DFT results

SiGe₇ [P4̄m2, #115] / hybrid DFT (HSE06) (remark: without LO-TO splitting) / maximum zone-center phonon frequency (no LO-TO splitting): 404 cm⁻¹
Ba₂CuO₂F₂ [I4/mmm, #139], +3.6% [110]/[001] shear strain / DFT (PBEsol) / lowest zone-centre optic mode frequency (negative when imaginary): 82.49 cm⁻¹
CaCu₂Al [R3̄m, #166] / DFT (LDA) / electronic density of states near the Fermi level (within about 0.2 eV): 0.446 states/eV per atom / average Fermi velocity: 7.290 10⁵ m/s
Cu₃AlS₄ [I4̄2m, #121], +2.25% axial strain in the [001] direction / DFT (r2SCAN) / mean atomic volume: 18.0 Å³ per atom
NbCo4Al [F-43m], -1.5% uniaxial strain along [001] / MACE-MPA-0 (machine-learned potential) / lowest zone-centre optic mode frequency (negative when imaginary): 19.53 cm⁻¹
In₂GaSb₃ [I4̄m2, #119] / DFT (PBEsol) / arithmetic mean of the Voigt and Reuss shear moduli: 22.89 GPa / Young's modulus (Voigt–Reuss–Hill average): 58.74 GPa / single-crystal elastic constant C11: 79.04 GPa / single-crystal elastic constant C12: 21.21 GPa / single-crystal elastic constant C13: 34.76 GPa / single-crystal elastic constant C33: 66.83 GPa
Ta₄ON [I4̄m2, #119] / DFT (PBEsol) / compression modulus: 280 GPa
CaCuGa3 [F222] / DFT (r2SCAN) (remark: doubtful: two programs disagree under PBEsol) / cell parameter along the c axis: 10.73 Å
CsMg₄P₂As [P4/mmm, #123] / DFT (PBEsol) / E_form: -0.65 eV/atom
Ti₂ZrRh [P4/mmm, #123] / PET-OMat-S (machine-learned potential) / E_form: -0.40 eV/atom
TaWMo₂N₄ [P3̄m1, #164], at p = 3 GPa / r2SCAN-L / electronic density of states near the Fermi level (within about 0.2 eV): 0.341 states/eV per atom
BaAg2SiS2Te2 [C2] / DFT (r2SCAN) / mean atomic volume: 27.7 Å³ per atom
Ta₈Al [I4/mmm, #139], (001)-plane biaxial strain: -1% / DFT (r2SCAN) / electronic density of states near the Fermi level (within about 0.2 eV): 0.925 states/eV per atom / energy difference ΔE with respect to the unstrained lattice: 2.301 meV atom⁻¹ / mean in-plane stress σ∥ (positive = tensile): -2.216 GPa
Ca₂MgS₃ [P3̄m1, #164] / DFT (PBEsol) (remark: without LO-TO splitting) / maximum zone-center phonon frequency (no LO-TO splitting): 342 cm⁻¹
CdCu₂ZnO₄ [P4̄2m, #111] / hybrid DFT (HSE06) / mean atomic volume: 11.8 Å³ per atom
Hf₅Pt₃ [P4̄m2, #115], +2% axial strain in the [001] direction / PET-MAD-S 1.6 (machine-learned potential) / lowest zone-centre optic mode frequency (negative when imaginary): 55.12 cm⁻¹
SrCaAlNbO₆ [F4̄3m, #216] / DFT (PBEsol) (remark: doubtful: the cell and its end members may not have kept one structure) / mixing energy relative to Sr₂AlNbO₆ and Ca₂AlNbO₆ in the Fm3̄m structure: 2.619 meV atom⁻¹
In2GaAsSb2 [Imm2] / DFT (PBEsol) (remark: without LO-TO splitting) / maximum zone-center phonon frequency (no LO-TO splitting): 220 cm⁻¹
CaAgP [P6₃/mmc, #194] / optB88-vdW / mean atomic volume: 21.3 Å³ per atom [experimental value: CaAgP (P-62m): volume = 19.93 Å³/atom (diffraction)]
NbNS [Immm] / DFT (PBEsol) / E_form: -0.78 eV/atom
LaPd₅Sn₂ [I4/mmm, #139] / vdW-DF-C09 / electronic density of states near the Fermi level (within about 0.4 eV): 0.354 states/eV per atom
MgZnTe2 [P-31m] / r2SCAN+SOC / mean atomic volume: 25.1 Å³ per atom
Cd₃HgS₃Se [Pm, #6] / vdW-DF3-opt2 / mean atomic volume: 26.5 Å³ per atom
yttrium orthoaluminate [R32, #155] / DFT (PBEsol) / mean atomic volume: 11.3 Å³ per atom [experimental value: YAlO3 (P63/mmc): volume = 12.34 Å³/atom (diffraction)]
Sr₂ScNbO₆ [C2/m, #12] / DFT (r2SCAN) (remark: doubtful) / electron band mass: 0.75 mₑ
La2Co2SnSi [P4mm] / DFT (r2SCAN) / magnetic moment per atom: 0.48 μB/atom
ReAlSn [P4/nmm, #129] / DFT (PBEsol) / single-crystal elastic constant C44: 138.7 GPa / Poisson's ratio (Hill): 0.227 / longitudinal wave velocity of the polycrystalline aggregate: 5.302 km/s / isotropic aggregate VS: 3.150 km/s / Debye temperature (elastic): 408.1 K
LaYRhCu [Amm2, #38] / DFT (r2SCAN) / mean atomic volume: 22.6 Å³ per atom
aluminum oxide [R3m, #160] / AFQMC / cohesive energy per atom: 6.343 eV/atom [experimental value: Al2O3 (phase not stated): cohesive energy = 6.428 eV per atom]
Cs₂RbTlCl₄ [I4/mmm, #139] / DFT (LDA) (remark: without LO-TO splitting) / maximum zone-center phonon frequency (no LO-TO splitting): 154 cm⁻¹
MgZnCd₂Te₄ [Cm, #8] / DFT (r2SCAN) / avg. distance from Te to its 4 NNs: 2.783 Å
AuCuAg [P3m1, #156] / DFT (PBEsol) / electronic density of states near the Fermi level (within about 0.2 eV): 0.278 states/eV per atom / single-crystal elastic constant C11: 219.5 GPa / single-crystal elastic constant C12: 123.0 GPa / single-crystal elastic constant C13: 94.98 GPa / single-crystal elastic constant C33: 251.3 GPa / single-crystal elastic constant C44: 27.04 GPa